Computed values

[RPBE] CoSb3 (Im-3): G_iso = 55.2 GPa, E_iso = 134 GPa, effective isotropic Poisson ratio = 0.215, c11 = 170 GPa, c12 = 32.6 GPa, c13 = 32.6 GPa; vs observed: shear modulus 57 GPa (skutterudite, 298 K, 95% dense), Young's modulus 136 GPa (skutterudite, 298 K, 99% dense), Poisson's ratio 0.22
[HSE06] BGO (Bi4Ge3O12): G_iso = 43.6 GPa, E_iso = 101 GPa, effective isotropic Poisson ratio = 0.160, c11 = 109 GPa, c12 = 20.0 GPa, c13 = 20.0 GPa; vs observed: C11 115.8 GPa (single crystal, 298 K), C12 27 GPa (single crystal, 298 K)
[revPBE] cubanite (CuFe2S3) (Pnma): G_iso = 23.0 GPa, E_iso = 61.0 GPa, effective isotropic Poisson ratio = 0.328, c11 = 101 GPa, c12 = 40.9 GPa, c13 = 39.6 GPa
[optB88-vdW] kagome metal CsTi3Bi5: G_iso = 16.1 GPa, E_iso = 40.7 GPa, effective isotropic Poisson ratio = 0.267, c11 = 81.8 GPa, c12 = 36.0 GPa, c13 = 14.6 GPa